Calculated properties

Task: estimate the r²SCAN+U result for Li2FeSiO4 (space group Imma).
Answer: crystal density 3.15 g/cm3 and energy relative to the most stable decomposition products 47 meV atom⁻¹

Task: estimate the DFT-PBEsol result for EuMgAlO4 (space group R3m).
Answer: f-electron excitation energy to the unoccupied bands in the Hubbard-I approximation 7.8 eV

Q: What does r²SCAN+rVV10 give for Mn5Rh4Te4 (space group P-43m) (remark: the magnetic order is undecided)?
A: The magnetic moment per atom is 1.0 μB/atom.

Task: estimate the r²SCAN+U result for LiNi2ScO4 (space group Cmmm).
Answer: max. AM spin splitting 0.31 eV, average altermagnetic spin splitting 0.042 eV and energy of the lowest non-altermagnetic order relative to the lowest altermagnetic order 0.7 meV per magnetic atom

Task: estimate the hybrid DFT (HSE06) result for Li3BN2 (space group I-42d).
Answer: computed Eg^dir 4.56 eV

Q: What does DFT (r2SCAN) give for Pr3Ni3Bi4 (space group I-43d)?
A: The shear modulus μ is 30 GPa and the Young's modulus of elasticity is 80 GPa.

Q: What does PET-MAD, anharmonic (SCPH), on a structure that the potential relaxed and DFT didn't give for YPt2Al (space group P63/mmc) (temperature: 300)?
A: The static frequency of the softest supercell mode at 300 K from SCPH with an MLIP is 38 1/cm, the SCPH static frequency of the lowest cell-doubling phonon at 300 K with an MLIP is 38 1/cm, the anharmonicity measure σ including zero-point motion at 300 K from SCPH with a machine-learned potential is 0.21, the F_vib(300 K, SCPH, MLIP) is -33.1 meV atom⁻¹, the lowest temperature of dynamical stability from SCPH with an MLIP is 0.0 K and the lattice anharmonicity σ at 300 K (SCPH with a machine-learned force field, zero-point effects omitted) is 0.20.

Task: estimate the DFT (r2SCAN) result for Fe7NiN2 (space group Fm-3m).
Answer: crystal density 7.36 g/cm3, energy relative to the most stable decomposition products 27 meV atom⁻¹, cohesive energy 4.75 eV/atom and Fermi-level density of states 0.38 per eV per atom

Task: estimate the DFT-PBE result for rock-salt AgO.
Answer: crystal density 8.07 g/cm3, energy relative to the most stable decomposition products 159 meV atom⁻¹, cohesive energy 2.76 eV/atom and Fermi-level density of states 0.70 per eV per atom
Measurements on AgO (P21/c) find a density of 7.483 g/cm³ (298 K).

Q: What does HSEsol give for Cu2CdHfTe4 (space group P-42m)?
A: The heat of formation is -0.6 eV/atom.

Q: What does DFT (r2SCAN) give for Ni3SnP6 (space group P2/m)?
A: The crystal density is 5.32 g/cm3, the energy relative to the most stable decomposition products is 92 meV atom⁻¹, the cohesive energy is 4.05 eV/atom and the Fermi-level density of states is 0.29 per eV per atom.

Q: What does DFT (r2SCAN) give for BaNi2Ge2O8 (space group P-1)?
A: The crystal density is 5.20 g/cm3, the energy relative to the most stable decomposition products is 63 meV atom⁻¹ and the cohesive energy is 4.96 eV/atom.

Q: What does DD-RSH-CAM with spin-orbit coupling give for CuPt-ordered Ga0.5Al0.5As?
A: The computed difference between the lowest direct and fundamental band gaps (E_dir − Eg) in DD-RSH-CAM is 0.00 eV.

Task: estimate the DFT (r2SCAN) result for KCu2F5 (space group Pmc21).
Answer: magnetic moment per atom 0.0 μB/atom

Q: What does r²SCAN+rVV10 give for NaLiBeO2 (space group Pbcm)?
A: The crystal density is 2.69 g/cm3, the energy relative to the most stable decomposition products is 36 meV atom⁻¹ and the cohesive energy is 4.69 eV/atom.

Task: estimate the r²SCAN+rVV10 result for Tl2Hg3Ge2Se8 (space group C2).
Answer: magnetic moment per atom 0.0 μB/atom

Task: estimate the r²SCAN+rVV10 result for AuInTe2 (space group I-42m).
Answer: crystal density 7.06 g/cm3 and cohesive energy 3.14 eV/atom

Q: What does hybrid DFT (HSE06) give for BaHfN2 (space group P4/nmm)?
A: The computed Eg^dir is 2.32 eV.
In the lab, it shows a smallest direct gap of 2.18 eV (298 K, diffuse reflectance).

Q: What does DD-r²SCANH with spin-orbit coupling give for CuPSe4 (space group C2/c)?
A: The computed bandgap is 1.5 eV.

Q: What does hybrid DFT (HSE06) give for CuAlGeSe4 (space group I-4)?
A: The computed bandgap is 2.0 eV.
In the lab, CuAlGeSe4 (tetragonal) shows a band gap of 2.25 eV.

Q: What does DFT (r2SCAN) give for FeOsSi2 (space group P4/mmm)?
A: The maximum local magnetic moment is 0.61 μ_B, the volume magnetization μ0M is 0.00 T, the absolute spin polarisation at the Fermi level is 0.0 % and the E(lowest non-FM order) − E(FM) is -13 meV per magnetic atom.

Q: What does DFT (r2SCAN) give for Sc(CN2)F (space group P2/m)?
A: The crystal density is 2.44 g/cm3 and the cohesive energy is 6.17 eV/atom.

Q: What does RPBE against the same mixture give for ZnAu2RhO4 (space group P2/m) (compare: mixture)?
A: The energy above the competing-phase mixture (RPBE) is 19 meV atom⁻¹.

Task: estimate the DFT (r2SCAN) result for ZrFeBe2 (space group R-3m) (no spin).
Answer: computed bandgap 0.0 eV

Task: estimate the r²SCAN+U result for MgV2O4 (space group P21/c).
Answer: crystal density 4.40 g/cm3 and energy relative to the most stable decomposition products 116 meV atom⁻¹
Experimentally, MgV2O4 (magnesiocoulsonite, spinel, Fd-3m) has a density of 4.31 g/cm³ (natural mineral).

Q: What does DFT-PBE give for Y3UOs4 (space group Im-3m)?
A: The crystal density is 13.36 g/cm3, the energy relative to the most stable decomposition products is 169 meV atom⁻¹, the cohesive energy is 6.64 eV/atom and the Fermi-level density of states is 0.49 per eV per atom.

Task: estimate the r²SCAN+U+rVV10 result for Tl3CrBr4Cl (space group C2/c).
Answer: computed Eg^dir 1.66 eV

Task: estimate the hybrid DFT (HSE06) result for Li2VBr4 (space group Cmmm).
Answer: HSE06 band gap reduction on ferromagnetic spin alignment 0.31 eV and HSE06 band gap in the ferromagnetic state 3.90 eV

Task: estimate the r²SCAN+rVV10 result for RbNaTi2O5 (space group Cm).
Answer: bulk modulus B 67 GPa

Q: What does DFT-PBE give for AlPO4 (space group Cc)?
A: The magnetic moment per atom is 0.0 μB/atom.

Q: What does DFT-PBE give for Ta2NiAl3 (space group P63/mmc)?
A: The heat of formation is -0.5 eV/atom.

Task: estimate the DFT-PBE result for LiNiSi2 (space group Fm-3m).
Answer: magnetic moment per atom 0.0 μB/atom